Simulation summary

We ran PBEsol on rhombohedral Sr2AsCl [R-3m] and found that its hole mass (harmonic mean over directions) is 0.562 m_e, its shear modulus (Hill average) is 18.87 GPa, its Young's modulus (Hill average) is 47.05 GPa, its elastic constant C11 is 64.74 GPa and its elastic constant C12 is 20.85 GPa. We ran LDA on a neutral O vacancy (next to 4 Ga) in ZnGa5O8 [I-4m2] (28-atom cell, from the pure elements) (remark: doubtful: it includes the strain energy of another functional's geometry) and found that its defect formation energy is 4.5 eV. We ran HSE06 on I incorporated on the Br sublattice (I_Br) in monoclinic BaH2O7Br2 [C2/c] (1 of 4 replaced) and found that its theoretical widest gap near the Fermi level is 5.807 eV and its theoretical gap between filled and empty levels is 5.807 eV. When cubic FeCo2Ga [Fm-3m] is calculated with PBEsol, the lattice constant a is 5.636 Å. As measured, it has a = 5.737 Å. When a neutral Mg vacancy defect (Vac_Mg) (14-fold site) in monoclinic Mg8YAg4 [C2/m] (26-atom supercell) is calculated with HSE06, the density of states within about 0.4 eV of the Fermi level is 0.419 states/eV per atom. When Au incorporated on the Mo sublattice (Au_Mo) in A15 Mo3Ge (1 of 24 replaced) is calculated with HSE06, the substitution energy is 2.9 eV. We ran HSEsol on a sheet of NbFeS5 [P21/m] (2 layers) (remark: doubtful: the cells may be in different spin or electronic states, so their differences needn't come from the stated change) and found that its largest spin moment on one atom is 2.379 μB. When monoclinic Pd3NiSi4 [Pm] is calculated with r²SCAN, the energy of formation is -0.5 eV/atom. When tetragonal ordered TiIn0.8Al0.2(1 1 0) surface [P4/mmm] (slab thickness = 8.3 Å) is calculated with HSE12s, the theoretical band gap is 0.0 eV. We ran LDA on In4Al5Ga3P6As6 [P1] (remark: doubtful: it includes the strain energy of another functional's geometry) and found that its energy of mixing from In2Ga4P3As3 and In2Al4P3As3 in the P1 structure is 2.202 meV/atom. We ran optPBE-vdW on MgHg2SSe2 [P1] and found that its theoretical band gap is 0.2 eV. We ran HISS on tetragonal ordered Cd0.2Hg0.8S0.2Se0.8 [I-4m2] and found that its theoretical smallest direct gap is 0.544 eV. We ran rev-vdW-DF2 on rhombohedral MnIr2Al4 [R-3m] and found that its net moment is 0.4 μB/atom. When a neutral O vacancy defect (Vac_O) (2-fold site) in tetragonal MnHfAs2O8 [I-4m2] (36-atom simulation cell, with respect to the elemental phases) is calculated with PBEsol (remark: not the ground state), the defect formation energy is 2.3 eV. We ran HSE06 on the (001) surface of AgF3 [Pnma] (8.4 Å film) (remark: doubtful) and found that its electron affinity is 8.9 eV. We ran TM on Ba incorporated on the Sr sublattice (Ba_Sr) in tetragonal Sr2TiPd3As4 [P-4m2] (dopant: Ba, 10%) and found that its density of states within about 0.4 eV of the Fermi level is 0.468 states/eV per atom. When La incorporated on the Ca sublattice (La_Ca) (next to 4 Au and 3 Pt) in orthorhombic Ca2PtAu [Amm2] (1 of 12 replaced) is calculated with r²SCAN, the density of states within about 0.4 eV of the Fermi level is 0.391 states/eV per atom. When monoclinic Sc3BiSbTe [C2] is calculated with PBEsol, the theoretical band gap is 0.0 eV. We ran r2SCAN+SOC on rhombohedral Ti2GaC(11-20) surface [R3m] (slab thickness = 9.1 Å) (remark: doubtful: it includes the strain energy of another functional's geometry) and found that its surface energy is 2.4 J/m2. We ran HSE06+D3(BJ) on Zr incorporated on the In sublattice (Zr_In) in Bi2Te3-type In2Te3 (1 of 14 replaced) and found that its substitution energy is -1.7 eV. When monoclinic TaMoN(0 1 0) surface [Cm] (slab thickness = 4.4 Å) is calculated with HSE06, the work function is 3.7 eV. We ran revTPSS on cubic ordered Sn0.75Ge0.25C [P-43m] and found that its energy of mixing from Sn3Ge5 and Sn3C5 in the P-43m structure is -248.5 meV/atom. When Ni substituting for Li (site 1 of 2) in Li2PbF6 [R3] (1 in 8) is calculated with WC (remark: doubtful: the moment doesn't fit the electron count, so bands are partly filled on this k-mesh), the net spin moment of the cell is 1.593 μB and the largest spin moment on one atom is 1.619 μB. When orthorhombic Ca2SnTe3 [Immm] is calculated with HSE06, the lattice constant a is 4.517 Å, the lattice constant b is 6.373 Å, the lattice constant c is 13.60 Å, the density is 4.933 g/cm³, the mean distance to the nearest neighbour is 3.187 Å and the mean distance from Sn to its 6 nearest neighbours is 3.197 Å.